First-principles data

crystal  space group  system  theory  remark  result  lab value
Ga₄CO₄  I4̄  uniaxial strain ε = +1% along [110]  r2SCAN  -  V/N 13.0 Å³ per atom  -
SrRbSb  P4/nmm  in the RbSrAs lattice  HSE06  -  average nearest-neighbor distance ⟨d_NN⟩ 3.281 Å; average of the 5 shortest interatomic distances from the Sb site 3.257 Å  -
Mn3Pt  Pm-3m  +3% biaxial strain in the (110) plane, other dimensions held  PBEsol  doubtful  lowest Γ-point phonon frequency excluding acoustic modes (imaginary reported as negative) 129.8 cm^-1  -
Co₃Ta  Fmmm  -  PBEsol+DMFT  -  maximum long-time d-shell magnetic moment in the paramagnetic phase 0.446 Bohr magnetons; largest instantaneous d-shell moment m_inst 1.491 Bohr magnetons; QP mass enhancement 1.688  -
Ni₂FeGe  Fm3̄m  -  PBEsol  -  maximum site-projected spin moment 2.744 Bohr magnetons  -
rutile molybdenum(IV) oxide  -  [110]–[001] shear strain: +2.4%  SevenNet-l3i5 (machine-learned potential)  -  lowest Γ-point phonon frequency excluding acoustic modes (imaginary reported as negative) 124.0 cm^-1  -
InAgGe₂O₆  R3  -  PBEsol  -  formation enthalpy -1.29 eV/atom  -
ordered Ta₂.₅Nb₀.₅C₂  P4/m  P = 3 GPa  PBEsol  -  V/N 11.7 Å³ per atom  -
MoVP₂  Pmm2  (1,1) superlattice  PBEsol+DMFT  -  maximum long-time d-shell magnetic moment in the paramagnetic phase 0.162 Bohr magnetons; largest instantaneous d-shell moment m_inst 1.827 Bohr magnetons; QP mass enhancement 1.174  -
MgAg2SiS4  I-42m  -  LDA  -  formation enthalpy -0.72 eV/atom  -
Na₂KP  Pmmn  -  PET-OMAD-S (machine-learned potential)  without LO-TO splitting  top zone-centre optical mode 230 cm^-1  -
indium orthovanadate-III  -  uniaxial strain ε = -0.8% along [100]  PBEsol  -  V/N 13.6 Å³ per atom  unstrained InVO4 (Cmcm): volume 13.53 Å³/atom (diffraction)